Calculated properties

Compound & Space group & Case & Theory & Remark & Electronic permittivity & experiment \\
\hline
Sr3Ga3TaSi2O14 & P321 & - & PBE+D3 & - & 3.45 & - \\
MgGa$_2$S$_4$ & C2/c & - & HSEsol & - & 5.11 & - \\
zincospiroffite (Zn$_2$Te$_3$O$_8$) & - & - & revPBE+D3 & - & 4.50 & - \\
Ba$_5$Nb$_4$O$_{15}$ & P$\bar{3}$m1 & - & r²SCAN & - & 4.61 & - \\
scheelite-type CaMoO4 & I41/a & - & PBE+U & - & 3.88 & - \\
spinel CoCr$_2$O$_4$ & Fd$\bar{3}$m & - & B3LYP & - & 4.90 & - \\
ZnO & - & - & HSE06+D3 & - & 3.72 & electronic permittivity 3.73 \\
bismuth zinc oxyborate & Pba2, orthorhombic & - & r²SCAN+D3 & - & 4.30 & - \\
zircon-type ZrSiO$_4$ & - & - & r²SCAN+D3 & - & 3.87 & electronic permittivity 3.84 (zircon, at optical frequencies, approximate) \\
TmFeO$_3$ & Pnma & - & B3LYP & - & 5.25 & - \\
orthorhombic YFeO$_3$ & Pnma & - & HSEsol & - & 5.03 & - \\
Na$_2$W$_2$O$_7$ & Cmce & - & RPBE & - & 3.04 & - \\
zinc-blende ZnS & - & - & LDA & - & 6.18 & electronic permittivity 5.13 \\
Mn$_4$Nb$_2$O$_9$ & P$\bar{3}$c1 & r2SCAN+D3 geometry & HSE06 & on the structure from r²SCAN+D3 & 4.69 & - \\
rock-salt BaO & - & r2SCAN-optimized structure & r²SCAN with independent particles and HSE06's gap & - & 3.68 & electronic permittivity 3.83 (rocksalt) \\
trigonal LiNbO$_3$ & - & - & PBE+D3 & - & 5.34 & electronic permittivity 4.5 (single crystal, at 1060 nm, square of refractive index at 1.06 um) \\